At the PBEsol level, Ti$_{2}$Nb$_{2}$TaN$_{5}$ in P3m1 shows an atomic volume of 10.2 Å³ per atom.
According to HSE06, L21 SnCuRh$_{2}$ has an atomic volume of 14.5 Å³ per atom. In experiments on it, the volume is 14.51 Å³/atom (diffraction).
At the r2SCAN+rVV10 level, TlAuBr$_{4}$ in C2/m shows an atomic volume of 32.4 Å³ per atom.
At the SCAN level, BiMgRb in P4/nmm shows an atomic volume of 35.9 Å³ per atom.